Task: estimate the rev-vdW-DF2 result for Hf2Y3N4 [P-3m1, No. 164].
Answer: mean atomic volume 14.9 Å³ per atom

Task: estimate the OFR2 result for MnCrAs2 [Pmn21, No. 31].
Answer: mean atomic volume 15.4 Å³ per atom

Task: estimate the r2SCAN+rVV10 result for GaGeBi [I4mm, No. 107].
Answer: mean atomic volume 24.1 Å³ per atom

Q: What does r²SCAN give for CdAg2SiS4 [I-42m, No. 121]?
A: The mean atomic volume is 22.3 Å³ per atom.

Task: estimate the r2SCAN+U result for K3MoF6 (potassium hexafluoromolybdate(III)) [Fm-3m, No. 225].
Answer: mean atomic volume 18.3 Å³ per atom

Q: What does HSE give for GaLa3O6 [Cmc21, No. 36]?
A: The mean atomic volume is 15.7 Å³ per atom.

Q: What does r²SCAN give for GeSiS3 [P21/c, No. 14]?
A: The mean atomic volume is 24.6 Å³ per atom.

When Ca4Al6O13 (I-43m) is measured, the volume is 15.12 Å³/atom (diffraction).
Q: What does r2SCAN+rVV10 give for sodalite-type tetracalcium trialuminate?
A: The mean atomic volume is 14.7 Å³ per atom.

Task: estimate the rev-vdW-DF2 result for Sb2S [P-3m1, No. 164].
Answer: mean atomic volume 27.3 Å³ per atom

Task: estimate the r²SCAN result for Mg2TiO4 (magnesium orthotitanate) [C2/m, No. 12].
Answer: mean atomic volume 11.6 Å³ per atom

Task: estimate the r²SCAN result for MgAg2GeO4 [Pc, No. 7] (spin polarisation off).
Answer: mean atomic volume 13.8 Å³ per atom

Task: estimate the HSE result for Pb2BO3Br [P321, No. 150].
Answer: mean atomic volume 21.2 Å³ per atom

Task: estimate the r²SCAN result for ZrHf [P-6m2, No. 187].
Answer: mean atomic volume 22.5 Å³ per atom

Task: estimate the r²SCAN result for Cu2Sc [P6/mmm, No. 191].
Answer: mean atomic volume 15.5 Å³ per atom

Q: What does HSE give for Sn4TiO10 [P42/mnm, No. 136]?
A: The mean atomic volume is 11.7 Å³ per atom.

Q: What does r²SCAN give for Ho4PdZn3 [P4/mmm]?
A: The mean atomic volume is 21.6 Å³ per atom.

Task: estimate the HSE result for ThTe2Cl2 [C2/m, No. 12].
Answer: mean atomic volume 37.6 Å³ per atom

Q: What does r²SCAN give for Y3Ge6N11 [P4bm, No. 100]?
A: The mean atomic volume is 13.4 Å³ per atom.

Q: What does r²SCAN give for InIr2Sr2 [C2/c, No. 15]?
A: The mean atomic volume is 24.9 Å³ per atom.

Q: What does r²SCAN give for Fe4Ni [R-3m]?
A: The mean atomic volume is 11.7 Å³ per atom.

Task: estimate the r2SCAN+rVV10 result for Zr3O3N2 [Cmcm, No. 63].
Answer: mean atomic volume 14.3 Å³ per atom

Experiment gives ZnCaF4 (I41/a) a volume of 13.00 Å³/atom (diffraction).
Task: estimate the HSEsol result for scheelite-type ZnCaF4.
Answer: mean atomic volume 12.4 Å³ per atom

Task: estimate the r²SCAN result for VW7 [P4/mmm].
Answer: mean atomic volume 15.6 Å³ per atom

Q: What does r²SCAN give for Bi(N3)3 (bismuth triazide) [P-1, No. 2]?
A: The mean atomic volume is 14.2 Å³ per atom.